Computed values

Compound  Space group  Case  Functional  Remark  Result  experimental value
Sn$_{6}$Ge$_{3}$Si$_{5}$  P1, no. 1  Al$_{\mathrm{Sn}}$ center (site 5 of 6), 1 in 12  MACE-MPA-0 (machine-learned potential)  -  ΔE$_{sub}$ 0.22 eV  -
anatase hafnium oxide  -  -  GGA-PBE  -  calculated bandgap energy 4.37 eV  HfO2 (amorphous): band gap 5.7 eV (electron energy loss spectroscopy)
bcc Fe  Im-3m  (111) surface, 8.9 Å film  WC  -  net magnetic moment μ 2.22 Bohr magnetons per atom  -
SnSi$_{2}$Ge$_{3}$  I-4m2, no. 119  neutral V$_{\mathrm{Sn}}$ center, 30-atom cell, from the pure elements  GGA-PBE  doubtful: it includes the strain energy of another functional's geometry  ΔE$_{f}$ 0.76 eV  -
titanium digermanide  -  thin (010)-oriented layer, about 11 Å thick  GGA-PBE  -  workfunction 4.54 eV  -
Ti$_{2}$GeSi$_{3}$  C222, no. 21  -  GGA-PBEsol  -  N(E) within ~0.4 eV of E$_{F}$ 0.354 states/eV per atom  -
SnGe  -  (100) film, about 11 Å thick  GGA-PBEsol  -  a-axis length 5.336 Å; unit cell dimension b 6.419 Å; mean nearest-neighbour distance 2.714 Å; vertical distance between the top and bottom atoms 9.776 Å  -
IrTiSi$_{2}$  Pmc2$_{1}$, no. 26  (010) surface plane, 13.9 Å film  GGA-PBEsol  -  E$_{surf}$ 1.82 J m⁻²  -
fluorite-type niobium dihydride  -  neutral V$_{\mathrm{H}}$ center, 48-atom cell  GGA-PBE  -  N(E) within ~0.4 eV of E$_{F}$ 0.355 states/eV per atom  -
AlAuNi$_{2}$Sb$_{2}$  R3m, no. 160  Pb$_{\mathrm{Sb}}$ center (4-fold site), 1 in 8  GGA-PBEsol  -  a-axis length 4.180 Å; c-axis length 21.02 Å; ⟨d$_{NN}$⟩ (dopant site, 4-fold coordination) 2.596 Å; volume change per atom 0.833 %  -
Mg$_{2}$Cd$_{4}$S$_{5}$Te  P3m1, no. 156  neutral Cd$_{\mathrm{Te}}$ center, 48-atom cell  r²SCAN  doubtful  net spin magnetization integrated over the cell 0.189 Bohr magnetons; maximum atom-resolved spin moment 0.013 Bohr magnetons  -
Zn$_{3}$Sb$_{2}$P$_{4}$  P-43m, no. 215  -  r²SCAN  -  bulk modulus B$_{0}$ 59 GPa  -
Si4Ge3Sn  P3m1  neutral Ge vacancy (next to 4 Ge), 32-atom cell  LAK  -  N(E) within ~0.4 eV of E$_{F}$ 0.135 states/eV per atom  -
LiSb  P4/mmm, no. 123  Ga$_{\mathrm{Li}}$ center, 1 in 16  r²SCAN  -  ΔE$_{sub}$ 1.74 eV  -
Al$_{4}$CuTi  I4/mmm, no. 139  Si$_{\mathrm{Al}}$ center, 1 in 16  GGA-PBEsol  -  ΔE$_{sub}$ -0.66 eV  -
In$_{2}$Al$_{4}$Te$_{3}$Se$_{3}$  -  atomically thin sheet  HSE06@PBE  -  calculated bandgap energy 2.39 eV  -
tetragonal molybdenum disilicide  -  (001) surface plane, 3.9 Å film  rVV10  -  N(E) within ~0.2 eV of E$_{F}$ 1.264 states/eV per atom  -
TaPO$_{5}$  P4/nmm, no. 129  -  SevenNet-l3i5+D3(BJ) (machine-learned potential)  -  formation energy from the elements -2.59 eV per atom  -
MoWSe$_{2}$Te$_{2}$  P3m1, no. 156  neutral Mo$_{\mathrm{Te}}$ center (next to 3 W), 24-atom cell  rev-vdW-DF2  -  net spin magnetization integrated over the cell 1.996 Bohr magnetons; maximum atom-resolved spin moment 1.160 Bohr magnetons  -
calcium orthostannate  Pbam, no. 55  -  GGA-PBEsol  -  calculated bandgap energy 2.84 eV  band gap 5.05 eV
Co$_{2}$Fe$_{3}$  -  thin (0001)-oriented layer, about 8 Å thick ({111} on the underlying cubic axes), with Mn for the outermost Co  LDA  -  N(E) within ~0.2 eV of E$_{F}$ 1.395 states/eV per atom; spin polarization P close to the Fermi level -38.00 %; maximum atom-resolved spin moment 3.644 Bohr magnetons  -
magnesium metagermanate  C2/m, no. 12  -  B3LYP  -  calculated largest energy gap near the Fermi level 4.800 eV; calculated energy gap between occupied and unoccupied states 4.800 eV  MgGeO3 (Pbca): optical gap 5.68 eV (polycrystal, 295 K, diffuse reflectance)
β-SrSi2  I41/amd  neutral O interstitial, 30-atom cell  GGA-PBE  -  N(E) within ~0.4 eV of E$_{F}$ 0.313 states/eV per atom  -
CdSnTe$_{2}$  R-3m, no. 166  (11-20) surface plane, 4.4 Å film  GGA-PBEsol  -  conduction band minimum below the vacuum level 4.14 eV  -
PdCoFe$_{2}$  P4/mmm, no. 123  -  GGA-PBEsol  -  N(E) within ~0.2 eV of E$_{F}$ 0.754 states/eV per atom; average Fermi velocity 3.306 10⁵ m/s; spin polarization P close to the Fermi level -60.93 %; polycrystalline shear modulus in the Voigt-Reuss-Hill approximation 83.35 GPa; isotropic Young's modulus in the Voigt–Reuss–Hill (VRH) scheme 219.9 GPa; C$_{11}$ 317.8 GPa  -
Ni$_{2}$LaP$_{2}$  I4/mmm, no. 139  (100) surface plane, 6.0 Å film  GGA-PBE  -  mean nearest-neighbour distance 2.376 Å; distance between the top and bottom atomic planes of the slab 4.257 Å; min. internuclear distance 2.179 Å  -
boron arsenide  P3m1, no. 156  atomically thin sheet, 1 layer  rev-vdW-DF2  -  mean nearest-neighbour distance 1.956 Å; vertical distance between the top and bottom atoms 0.000 Å; a-axis length 3.388 Å  -
HfSTe  P-3m1, no. 164  -  LDA  -  N(E) within ~0.4 eV of E$_{F}$ 0.278 states/eV per atom  -
AlSnN2Br  I-4m2  (100) surface, 7.4 Å film  LDA  -  calculated bandgap energy 0.00 eV  -
Li$_{3}$NaH$_{4}$  Pm-3m, no. 221  -  vdW-DF-cx  -  energy of mixing ΔE$_{mix}$ (reference states: NaH and LiH, both in space group Fm-3m) 53.28 meV/atom  -
digallium pentatelluride  I4/m, no. 87  neutral H$_{\mathrm{i}}$ center, 28-atom cell, Te-rich  GGA-PBEsol  -  ΔE$_{f}$ 1.07 eV  -
CaBi2  Cmcm  (001) surface, 6.8 Å film  r²SCAN  doubtful  N(E) within ~0.2 eV of E$_{F}$ 0.929 states/eV per atom  -